Simulation summary

Q: What does SG4 give for a magnesium atom occupying a silver lattice site (MgAg) in ScAgZn₂ (space group F-43m) (1-in-8 replacement) (remark: doubtful: it includes the strain energy of another functional's geometry)?
A: The ΔE_sub is 0.42 eV.

Q: What does r2SCAN give for the (10-11) surface of V7Fe6 (space group R-3m) (11.9 Å film) (remark: doubtful)?
A: The work function Φ is 3.91 eV.

Task: estimate the LDA result for SrHfP₂ (space group R3m).
Answer: DOS near E_F (about ±0.4 eV) 0.201 states/eV per atom

Q: What does r2SCAN+SOC give for CaLa₂Ru (space group C2/m)?
A: The theoretical bandgap energy is 0.00 eV.

Task: estimate the PBEsol+SOC result for a cobalt atom occupying a chromium lattice site (CoCr) in YbCr₄Al₈ (space group I4/mmm) (dopant: Co, 12.5%) (remark: doubtful; 4f moments left out).
Answer: DOS near E_F (about ±0.4 eV) 0.694 states/eV per atom, total spin moment per cell 5.495 μB, maximum local spin moment 1.765 μB and largest magnitude of the atomic orbital moment μ_L 0.028 μB

Task: estimate the MS1 result for a phosphorus atom occupying a selenium lattice site (PSe) in BaLaCuS₂Se (space group Cmcm) (1-in-6 replacement) (remark: doubtful: it includes the strain energy of another functional's geometry).
Answer: ΔE_sub 2.01 eV

Task: estimate the r2SCAN result for a manganese atom occupying a titanium lattice site (MnTi) in titania-II (space group Pbcn) (1-in-8 replacement).
Answer: total spin moment per cell 3 μB and maximum local spin moment 2.612 μB

Q: What does HSE06 give for a (100) film of Hf₂In₅ (~10 Å thick, outermost In replaced by Mg)?
A: The theoretical bandgap energy is 0.00 eV.

Q: What does r2SCAN give for CrMn₂Pt (space group P4/mmm) (remark: doubtful: the cell may not be fully relaxed)?
A: The unit-cell edge length a is 3.948 Å and the cell length c is 3.691 Å.

Q: What does r2SCAN give for Mg₂Cr₂Fe₄B₇C (space group Fmmm) (small pair separation) (remark: doubtful: the cells may be in different spin or electronic states, so their differences needn't come from the stated change)?
A: The DOS near E_F (about ±0.4 eV) is 0.465 states/eV per atom, the degree of spin polarisation around E_F is 2.49 % and the total spin moment per cell is 16.2 μB.

Experiment gives Sr3NBi (Pm-3m) an optical gap of 0.89 eV (at an unstated temperature, by diffuse reflectance, on a powder).
Task: estimate the DD-r2SCANH result for Sr3NBi (space group P63/mmc).
Answer: theoretical largest E_g near the Fermi energy 1.233 eV and theoretical gap between the highest occupied and lowest unoccupied levels 1.233 eV

Q: What does MS2 give for a cadmium atom occupying a germanium lattice site (CdGe) in alpha-quartz germanium oxide (dopant: Cd, 11.1%)?
A: The total spin moment per cell is 2 μB and the maximum local spin moment is 0.651 μB.

Experimentally, ZrS2 (P-3m1) has an ionisation energy of 6.9 eV (single crystal, (001) face, photoemission threshold).
Task: estimate the HSE06+D3 result for a sheet of ZrS2 (space group R-3m) (4 layers).
Answer: VBM depth below vacuum 7.06 eV

Task: estimate the HSE12s result for a (11-20)-oriented ScHfP₂ surface (space group R-3m) (12.9 Å thick film).
Answer: DOS near E_F (about ±0.2 eV) 0.359 states/eV per atom

Task: estimate the HISS result for a (10-10) film of YPt2Sn (about 12 Å thick, with Au for the outermost Pt).
Answer: DOS near E_F (about ±0.2 eV) 0.371 states/eV per atom

Q: What does r2SCAN give for an arsenic atom occupying a sulfur lattice site (AsS) (next to 3 Cu and 1 Ge) in copper germanium sulphide (space group Imm2) (1-in-15 replacement)?
A: The unit-cell edge length a is 3.736 Å, the unit-cell edge length b is 11.17 Å, the cell length c is 5.317 Å, the average distance from the dopant site to its 4 nearest neighbors is 2.329 Å and the per-atom volume change ΔV/V_0 is 0.989 %.